Crystal; Space group; Case; experiment; Method; Remark; Result
Al2Se3; Cc; -; density 3.91 g/cm³ (monoclinic); DFT (r2SCAN); -; "unit cell dimension a 11.81 angstrom; b-axis lattice constant 6.772 angstrom; lattice constant c 7.387 angstrom; density 3.818 g/cm3; mean NN distance 2.359 angstrom; ∠(a, c) of the conventional cell 121.1 degrees"
ZnZr2; I4/mmm; -; a = 3.3, c = 11.26 Å (MoSi2 type); DFT-PBE; -; "unit cell dimension a 3.297 angstrom; lattice constant c 11.34 angstrom; density 6.678 g/cm3; mean NN distance 2.931 angstrom; shortest interatomic distance 2.931 angstrom"
Ga5AlN6; P3m1, No. 156; As replacing N (As_N) (site 6 of 6), 1 in 18; -; DFT-PBE; -; "unit cell dimension a 3.248 angstrom; lattice constant c 15.87 angstrom; mean dopant-site bond length (CN = 4) 2.303 angstrom; lattice volume change on a per-atom basis 4.411 %"
Ti2CSn MAX phase; -; In replacing Sn (In_Sn), under +1.6% of biaxial strain in the (0001) plane (on the ordered crystal's own axes), 1 in 8; -; DFT-PBEsol; -; "unit cell dimension a 3.190 angstrom; lattice constant c 13.55 angstrom; mean dopant-site bond length (CN = 12) 3.073 angstrom; lattice volume change on a per-atom basis 0.282 %"
Ca2Ag7; Cmcm, No. 63; -; -; DFT-PBE; -; "unit cell dimension a 9.553 angstrom; b-axis lattice constant 5.578 angstrom; lattice constant c 14.26 angstrom; density 7.301 g/cm3; mean NN distance 2.902 angstrom; shortest interatomic distance 2.757 angstrom"
ZrNbCN; P4/mmm, No. 123; -; -; DFT-PBE; -; "unit cell dimension a 3.236 angstrom; lattice constant c 4.505 angstrom"
costibite (cobalt antimony sulfide); -; Fe replacing Co (Fe_Co), 1 in 8; -; DFT-PBEsol; doubtful; "unit cell dimension a 3.543 angstrom; b-axis lattice constant 4.823 angstrom; lattice constant c 5.758 angstrom; mean dopant-site bond length (CN = 6) 2.358 angstrom; lattice volume change on a per-atom basis -0.334 %"
In2Ga3AlN6; P3m1; O substituting for N (site 3 of 6), 1 in 24; -; DFT-PBEsol; -; "unit cell dimension a 3.284 angstrom; lattice constant c 16.22 angstrom; mean dopant-site bond length (CN = 4) 2.105 angstrom; lattice volume change on a per-atom basis 0.749 %"
MgCd2Te3; Cm, No. 8; -; -; DFT (r2SCAN); -; "unit cell dimension a 7.989 angstrom; b-axis lattice constant 13.84 angstrom; lattice constant c 4.619 angstrom; density 5.037 g/cm3; mean NN distance 2.809 angstrom; Te–neighbour distance averaged over the 4 closest atoms 2.825 angstrom"
Ta2Nb3CN4; Cm, No. 8; -; -; DFT-PBEsol; -; "unit cell dimension a 7.655 angstrom; b-axis lattice constant 2.950 angstrom; lattice constant c 9.980 angstrom"
2H-tin disulfide; P-3m1, No. 164; Hf replacing Sn (Hf_Sn), 1 in 9; -; PBE+D3(BJ); -; "unit cell dimension a 3.662 angstrom; lattice constant c 5.820 angstrom; mean dopant-site bond length (CN = 6) 2.564 angstrom; lattice volume change on a per-atom basis 0.069 %"
copper vanadium selenide; P-43m, No. 215; -; a = 5.571 Å (295 K, combined Rietveld refinement of X-ray and neutron powder diffraction); DFT-PBEsol; -; unit cell dimension a 5.516 angstrom
ZrSn2S3Se3; Cm, No. 8; -; -; r²SCAN+D3(BJ); -; "unit cell dimension a 19.55 angstrom; b-axis lattice constant 3.740 angstrom; lattice constant c 6.099 angstrom; density 4.931 g/cm3; mean NN distance 2.601 angstrom; ∠(a, c) of the conventional cell 91.18 degrees"
GeSi5; Cm, No. 8; P replacing Si (P_Si) (site 1 of 10), 1 in 30; -; DFT (r2SCAN); -; "unit cell dimension a 10.70 angstrom; b-axis lattice constant 3.894 angstrom; lattice constant c 12.64 angstrom; mean dopant-site bond length (CN = 4) 2.349 angstrom; lattice volume change on a per-atom basis -0.442 %"
2H-molybdenum ditelluride; -; -; a = 3.521, c = 13.966 Å (2H, XRD); rev-vdW-DF2; -; "unit cell dimension a 3.534 angstrom; lattice constant c 14.04 angstrom"
ordered Ta0.6Nb0.4C; C2/m, No. 12; -; -; DFT (LDA); -; "unit cell dimension a 10.39 angstrom; b-axis lattice constant 3.128 angstrom; lattice constant c 7.669 angstrom"